Calculated properties

TiNbF₆ (Fm-3m)
functional: r2SCAN meta-GGA
unit-cell parameter a: 8.045 Å
ρ: 3.250 g/cm3

ScGe₂ (Cmcm)
functional: r2SCAN meta-GGA
unit-cell parameter a: 3.862 Å
unit-cell edge length b: 15.09 Å
unit-cell edge length c: 3.790 Å
ρ: 5.719 g/cm3
mean nearest-neighbour distance: 2.679 Å

Mn6B2Si (Immm), -2.4% biaxial strain in the (100) plane
functional: r2SCAN meta-GGA
unit-cell parameter a: 6.779 Å
unit-cell edge length b: 6.596 Å
unit-cell edge length c: 7.320 Å
ρ: 7.698 g/cm3
mean nearest-neighbour distance: 2.038 Å
shortest Mn nearest-neighbour distance: 2.019 Å

C₈H₈Br₄ (P2₁/c), at 1 GPa
functional: r2SCAN+D3(BJ)
unit-cell parameter a: 6.407 Å
unit-cell edge length b: 12.09 Å
unit-cell edge length c: 7.947 Å
ρ: 2.872 g/cm3
mean nearest-neighbour distance: 1.299 Å
shortest C nearest-neighbour distance: 1.087 Å
measured: C8H8Br4 (P21/c): a = 6.603 Å (173 K, X-ray diffraction, on the paper's own axes)

Yb₃Ag₂HgGe₃ (Amm2)
functional: r2SCAN meta-GGA
unit-cell parameter a: 4.270 Å
unit-cell edge length b: 12.34 Å
unit-cell edge length c: 7.206 Å
ρ: 10.09 g/cm3
mean nearest-neighbour distance: 2.814 Å

LaZrNO₂ (I2₁2₁2₁)
functional: r2SCAN meta-GGA
unit-cell parameter a: 5.882 Å
unit-cell edge length b: 5.892 Å
unit-cell edge length c: 8.179 Å
ρ: 6.471 g/cm3
mean nearest-neighbour distance: 2.188 Å
shortest O nearest-neighbour distance: 2.146 Å

HfV₂C₂ (R-3m)
functional: r2SCAN meta-GGA
unit-cell parameter a: 3.051 Å
unit-cell edge length c: 21.55 Å
ρ: 8.727 g/cm3
mean nearest-neighbour distance: 2.087 Å

TaNb₂Cr₂N₅ (Imm2), at 5 GPa
functional: r2SCAN meta-GGA
unit-cell parameter a: 3.028 Å
unit-cell edge length b: 4.258 Å
unit-cell edge length c: 15.38 Å
ρ: 9.058 g/cm3
mean nearest-neighbour distance: 2.116 Å
shortest Cr nearest-neighbour distance: 2.090 Å

Li2O (Pnma), -1.5% biaxial strain in the (100) plane
functional: HSE06 hybrid DFT
unit-cell parameter a: 5.073 Å
unit-cell edge length b: 3.039 Å
unit-cell edge length c: 5.727 Å
ρ: 2.248 g/cm3
mean nearest-neighbour distance: 1.921 Å
shortest Li nearest-neighbour distance: 1.909 Å
measured: unstrained Li2O (Fm-3m): density 2.012 g/cm³ (given as specific gravity)

C22F14 (C2/m)
functional: r2SCAN+D3(BJ)
unit-cell parameter a: 8.876 Å
unit-cell edge length b: 7.641 Å
unit-cell edge length c: 13.04 Å
ρ: 2.023 g/cm3
mean nearest-neighbour distance: 1.324 Å
conventional unit-cell parameter β: 100.2 degrees
measured: a = 8.956, b = 7.671, c = 13.26 Å (X-ray diffraction, on the paper's own axes)

Pb₆CdS₇ (I4/mmm), +0.5% biaxial strain in the (001) plane
functional: r2SCAN meta-GGA
unit-cell parameter a: 4.222 Å
unit-cell edge length c: 41.23 Å
ρ: 7.139 g/cm3
mean nearest-neighbour distance: 2.775 Å
shortest Cd nearest-neighbour distance: 2.607 Å
longest Cd bond length in the first coordination shell: 2.986 Å

C₆H₈Cl₂N₂Ni (P2/c)
functional: r2SCAN+rVV10
unit-cell parameter a: 6.787 Å
unit-cell edge length b: 10.19 Å
unit-cell edge length c: 6.635 Å
ρ: 1.941 g/cm3
mean nearest-neighbour distance: 1.256 Å
conventional unit-cell parameter β: 117.5 degrees

Rb₂NbBr₂I₄ (C2/m), +1.5% uniaxial strain along [100]
functional: r2SCAN meta-GGA
unit-cell parameter a: 10.58 Å
unit-cell edge length b: 11.74 Å
unit-cell edge length c: 7.787 Å
ρ: 4.350 g/cm3
mean nearest-neighbour distance: 2.915 Å
shortest Nb nearest-neighbour distance: 2.550 Å

C₆H₁₅Cl₃CuN₂O (Pna2₁)
functional: rVV10
unit-cell parameter a: 15.90 Å
unit-cell edge length b: 7.593 Å
unit-cell edge length c: 8.934 Å
ρ: 1.854 g/cm3
mean nearest-neighbour distance: 1.244 Å
shortest O nearest-neighbour distance: 0.996 Å
measured: a = 15.847, b = 7.682, c = 8.976 Å (93 K, diffraction, on the paper's own axes)

Ni₂Se₃S (C2/m), +0.75% biaxial strain in the (010) plane
functional: r2SCAN+D3(BJ)
unit-cell parameter a: 11.59 Å
unit-cell edge length b: 3.481 Å
unit-cell edge length c: 11.52 Å
ρ: 6.160 g/cm3
mean nearest-neighbour distance: 2.333 Å
shortest Ni nearest-neighbour distance: 2.250 Å

tetragonal SrSnO3 (I4/mcm)
functional: HSE06 hybrid DFT
unit-cell parameter a: 5.676 Å
unit-cell edge length c: 8.217 Å
ρ: 6.382 g/cm3
mean nearest-neighbour distance: 2.160 Å
measured: SrSnO3 (orthorhombic, Pnma): density 6.56 g/cm³ (powder, X-ray density)

Mn₂FeNi₉ (P-3m1)
functional: r2SCAN meta-GGA
unit-cell parameter a: 5.002 Å
unit-cell edge length c: 6.124 Å
ρ: 8.682 g/cm3
mean nearest-neighbour distance: 2.488 Å

HfZrTi6Mn4 (I4/mmm)
functional: r2SCAN meta-GGA
unit-cell parameter a: 4.260 Å
unit-cell edge length c: 20.30 Å
ρ: 7.001 g/cm3
mean nearest-neighbour distance: 2.610 Å
shortest Mn nearest-neighbour distance: 2.508 Å
longest Mn bond length in the first coordination shell: 2.618 Å

AsCl₃ (R-3), at 2 GPa
functional: HSE06+D3
unit-cell parameter a: 6.284 Å
unit-cell edge length c: 18.70 Å
ρ: 2.825 g/cm3
mean nearest-neighbour distance: 2.192 Å
shortest Cl nearest-neighbour distance: 2.192 Å
longest Cl bond length in the first coordination shell: 2.192 Å

Fe2B (I4/mcm), at 3 GPa
functional: GGA-PBEsol
unit-cell parameter a: 4.970 Å
unit-cell edge length c: 4.137 Å
ρ: 7.962 g/cm3
mean nearest-neighbour distance: 2.106 Å
shortest B nearest-neighbour distance: 2.069 Å
longest B bond length in the first coordination shell: 2.125 Å
measured: Fe2B (tetragonal, I4/mcm) at ambient pressure: a = 5.078, c = 4.249 Å, density 7.32 g/cm³

C₄H₆N₄O₄ (R-3), at 2 GPa
functional: r2SCAN+D3(BJ)
unit-cell parameter a: 22.78 Å
ρ: 1.939 g/cm3
mean nearest-neighbour distance: 1.122 Å
shortest O nearest-neighbour distance: 1.030 Å
longest O bond length in the first coordination shell: 1.259 Å
relative volume change: -7.487 %
measured: C4H6N4O4 (R-3) at ambient pressure: a = 23.093, c = 6.603 Å (293 K, diffraction)

La6Bi3PSe2 (C2/m)
functional: r2SCAN meta-GGA
unit-cell parameter a: 19.66 Å
unit-cell edge length b: 4.506 Å
unit-cell edge length c: 9.028 Å
ρ: 7.037 g/cm3
mean nearest-neighbour distance: 3.119 Å
conventional unit-cell parameter β: 103.2 degrees

alpha-NbPd₃
functional: r2SCAN meta-GGA
unit-cell parameter a: 3.904 Å
unit-cell edge length c: 8.034 Å
ρ: 11.18 g/cm3
mean nearest-neighbour distance: 2.760 Å
measured: a = 3.895, c = 7.913 Å (diffraction)

PtNi4 (I4/m), +2.4% biaxial strain in the (001) plane
functional: GGA-PBEsol
unit-cell parameter a: 5.779 Å
unit-cell edge length c: 3.465 Å
ρ: 12.34 g/cm3
mean nearest-neighbour distance: 2.496 Å
shortest Ni nearest-neighbour distance: 2.483 Å
longest Ni bond length in the first coordination shell: 2.637 Å

orthorhombic inverse perovskite Sr₃SiO, -2.4% biaxial strain in the (001) plane
functional: r2SCAN meta-GGA
unit-cell parameter a: 6.981 Å
unit-cell edge length b: 9.866 Å
unit-cell edge length c: 7.241 Å
ρ: 4.088 g/cm3
mean nearest-neighbour distance: 2.649 Å
shortest Si nearest-neighbour distance: 3.164 Å
measured: Sr3SiO (Pnma): a = 7.12, b = 10.07, c = 7.12 Å (powder X-ray diffraction, on the paper's own axes)

BaSr₂PdO₅ (Immm)
functional: r2SCAN meta-GGA
unit-cell parameter a: 3.953 Å
unit-cell edge length b: 5.949 Å
unit-cell edge length c: 11.74 Å
ρ: 6.005 g/cm3
mean nearest-neighbour distance: 2.225 Å

CsKMgPb (Ama2)
functional: r2SCAN meta-GGA
unit-cell parameter a: 6.790 Å
unit-cell edge length b: 9.053 Å
unit-cell edge length c: 11.70 Å
ρ: 3.728 g/cm3
mean nearest-neighbour distance: 3.390 Å

V₂IrNi₂Si₄ (P3m1), -1% uniaxial strain along [0001]
functional: GGA-PBEsol
unit-cell parameter a: 3.840 Å
unit-cell edge length c: 9.885 Å
ρ: 6.889 g/cm3
mean nearest-neighbour distance: 2.355 Å
shortest Ni nearest-neighbour distance: 2.318 Å
longest Ni bond length in the first coordination shell: 2.403 Å

Y₄BiTe₃ (Fmmm)
functional: r2SCAN meta-GGA
unit-cell parameter a: 8.758 Å
unit-cell edge length b: 8.791 Å
unit-cell edge length c: 12.41 Å
ρ: 6.584 g/cm3
mean nearest-neighbour distance: 3.102 Å

O (I4/mmm), at 4 GPa
functional: r2SCAN+D3(BJ)
unit-cell parameter a: 2.309 Å
unit-cell edge length c: 7.080 Å
ρ: 2.816 g/cm3
relative volume change: -8.646 %
measured: O2 (solid, Pm-3n) at ambient pressure: density 1.3587 g/cm³ (54.361 K, solid at triple point)

Zr₃TaC₂N₂ (R-3m), +2% biaxial strain in the (0001) plane
functional: r2SCAN meta-GGA
unit-cell parameter a: 3.307 Å
unit-cell edge length c: 31.36 Å
ρ: 8.495 g/cm3
mean nearest-neighbour distance: 2.297 Å
shortest Zr nearest-neighbour distance: 2.303 Å
longest Zr bond length in the first coordination shell: 2.361 Å

Hf2In2C (R-3m), +3% biaxial strain in the (0001) plane
functional: r2SCAN meta-GGA
unit-cell parameter a: 3.430 Å
unit-cell edge length c: 30.05 Å
ρ: 9.740 g/cm3
mean nearest-neighbour distance: 2.502 Å
shortest In nearest-neighbour distance: 2.797 Å
longest In bond length in the first coordination shell: 3.430 Å